DFT results

Formula	Symmetry	Method	Volume [Å³/atom]	measured
tribarium diphosphide	I-42d	r2SCAN+rVV10	35	-
HfPbO4	Cmmm	r²SCAN	13	-
SrAs	P-62m	r2SCAN+rVV10	31	-
Al2BeSiAs4	I-42m	r²SCAN	21	-
Bi3Ba4F4	I4/mmm	r2SCAN+rVV10	29	-
ZnMgGe2As4	P222_1	r2SCAN+rVV10	23	-
Cu4K2Si3Te9	Im-3	r2SCAN+rVV10	32	-
Ta4K3RbO12	Im-3m	r²SCAN	13	-
Rh2VLuSbAs	P-4m2	r²SCAN	19	-
As2Te2S	R-3m	HSE06+D3	24	-
CdZnSiTe4	I-4	r2SCAN+rVV10	32	-
PdBi2GeSb2O12	P312	r2SCAN+rVV10	13	-
MoWTe4	P-6m2	HSE06+D3	23	-
BeRh4Si2	Pnma	r²SCAN	13	-
AlBe3AsTe3	Pmn2_1	HSEsol	22	-
2H-molybdenum(IV) telluride	-	r2SCAN+D4	26	volume 24.96 Å³/atom (diffraction)